Simulation summary

1. Nb₄Co₃Ir₅ (P2/m): DFT-HSE06 (remark: doubtful) atomic volume 14.9 Å3/atom
2. MgNi2Zn3 (P6/mmm): rev-vdW-DF2 atomic volume 14.4 Å3/atom
3. ε-Ti₂N (P4₂/mnm): DFT-r2SCAN atomic volume 12.3 Å3/atom [lab value: volume 12.37 Å³/atom (diffraction)]
4. RuRh₂Pd (P4/mmm): DFT-r2SCAN atomic volume 14.0 Å3/atom